We ran DFT (LDA) on ordered Si0.5Ge0.5(010) (Pmm2, #25) (13.9-Å-thick slab passivated with hydrogen) and found that its surface formation energy with respect to the bulk and H2 molecules is 0.068 J/m2. When CdO (Fm-3m) is measured, the mean surface energy is 0.5 J/m² (rough surface enthalpy from heat of dissolution of powder, heat of solution calorimetry). We ran DFT-PBE on zinc-blende CdO(110) (14.2 Å slab) (remark: doubtful: it includes the strain energy of another functional's geometry) and found that its γ_surf is 0.74 J/m2. When ordered Hf0.5Zr0.5O2(100) (Pmmn, #59) (7.1 Å slab) is calculated with DFT (LDA), the electron affinity χ is 2.61 eV. When ordered PbTe0.5Se0.5 (P4/mmm, #123) is calculated with PET-OMat-S (machine-learned potential), the alloy formation enthalpy from the Fm-3m parent compounds PbSe and PbTe is 26.43 meV per atom. When a neutral S vacancy (site 3 of 5) in a sheet of Sc4SeS5 (30-atom cell, from the pure elements) is calculated with DFT-PBE, the energy of formation is 2.44 eV. When a (110)-oriented film of ZnSnSb2 (thickness: approx. 9 Å) is calculated with HSE06@PBE, the IP is 4.73 eV. When PtAg2Au3 (P4mm) is calculated with PET-MAD-S 1.6 (machine-learned potential), the formation energy per atom is 0.00 eV atom⁻¹. We ran DFT (r2SCAN) on a hafnium substitutional on scandium (HfSc) (site 1 of 2) in ordered Sc0.8In0.2N (R-3m, #166) (8.33% Hf-doped) and found that its a is 3.217 Å, its unit-cell parameter c is 39.18 Å, its ⟨dNN⟩ (dopant site, 6-fold coordination) is 2.225 Å and its relative change in volume per atom is -0.086 %. In experiments on undoped Si3N4 (amorphous), the band gap is 5.0 eV (298 K). We ran PBE+D3(BJ) on a carbon substitutional on nitrogen (CN) (site 1 of 2) in beta-Si3N4 (1 out of 16) (remark: doubtful) and found that its calculated largest gap near EF is 2.595 eV. In the lab, Ga0.75Al0.25N (alloy, P63mc) shows a band gap of 3.95 eV (film, 106 nm, 300 K, spectroscopic ellipsometry). When ordered Ga0.75Al0.25N (Cm, #8) is calculated with HSE06@PBE, the calculated largest gap near EF is 3.305 eV and the calculated HOMO-LUMO gap is 3.305 eV. We ran MS2 on InGaAlAsSb2 (Cm, #8) and found that its average volume per atom is 28.5 Å^3/atom. When a neutral N vacancy in WC-type NbN (P-6m2) (36-atom cell) is calculated with DFT-PBE, the mean density of states in a window of roughly ±0.4 eV centred on EF is 0.235 states/eV per atom. When Cd3HgSSe3 (R3m, #160) is calculated with Stillinger-Weber (force field), the average volume per atom is 27.0 Å^3/atom. When a germanium substitutional on aluminum (GeAl) in Mg2GaAl3O8 (R-3m, #166) (1 out of 6) is calculated with DFT-PBEsol (remark: doubtful), the total spin magnetic moment of the cell is 0.280 μB and the largest local spin magnetic moment μ_spin is 0.062 μB. We ran PET-OMat-S (machine-learned potential) on the (010) surface of Ge5STe4 (Cm) (8.2 Å film) and found that its γ_surf is 0.21 J/m2. When a hafnium substitutional on calcium (HfCa) (14-fold site) in Ca2CdGe (Fmmm, #69) (25% Hf-doped) is calculated with AM05 (remark: doubtful: the average over energy may be far from the value at the Fermi level itself, and can even change the other way), the mean density of states in a window of roughly ±0.4 eV centred on EF is 0.480 states/eV per atom. When a phosphorus substitutional on oxygen (PO) (next to 1 Zr) in Pb2ZrTiO6 (P4mm, #99) (16.7% P-doped) is calculated with hybrid DFT (HSE06), the calculated largest gap near EF is 0.680 eV, the calculated HOMO-LUMO gap is 0.000 eV and the largest local spin magnetic moment μ_spin is 0.322 μB. When CaPbHf2O6 (I-42m, #121) is calculated with DFT-PBE, the formation energy per atom is -2.97 eV atom⁻¹. When rutile MgF2(110) (16.4 Å slab) is calculated with DFT-PBEsol, the γ_surf is 0.67 J/m2. We ran DFT (r2SCAN) on a carbon substitutional on nitrogen (CN) in TiN (1 out of 16) and found that its a is 4.245 Å, its ⟨dNN⟩ (dopant site, 6-fold coordination) is 2.103 Å and its relative change in volume per atom is 0.363 %. We ran DFT (LDA) on PbSnSb2 (R3m, #160) and found that its calculated bandgap energy is 0.00 eV. When Ta2NbSi6 (C222, #21) is calculated with DFT-PBEsol, the mean density of states in a window of roughly ±0.2 eV centred on EF is 0.349 states/eV per atom. When ordered Sn0.5Ge0.5Te(010) (Cm, #8) (8.6 Å slab) is calculated with DFT-PBEsol, the γ_surf is 0.32 J/m2. We ran DFT (r2SCAN) on TaVO5(010) (P2_1/m, #11) (5.6 Å slab) and found that its mean nearest-neighbour distance is 1.772 Å, its vertical distance between the film's topmost and bottommost nuclei is 5.529 Å and its smallest interatomic separation is 1.585 Å.